Computed values

| formula | symmetry | functional | atomic volume [Å³/atom] | lab value |
|---|---|---|---|---|
| Ir4B5 | P63/mmc | DFT (r2SCAN) | 10.4 | - |
| HfGeSe | P4/nmm | r2SCAN+rVV10 | 18.6 | volume = 18.61 Å³/atom (diffraction) |
| CaPtIn$_2$ | Cmcm | DFT (r2SCAN) | 22.7 | - |
| GdMg$_3$(BF$_4$)$_8$ | P-1 | r2SCAN+rVV10 | 11.3 | - |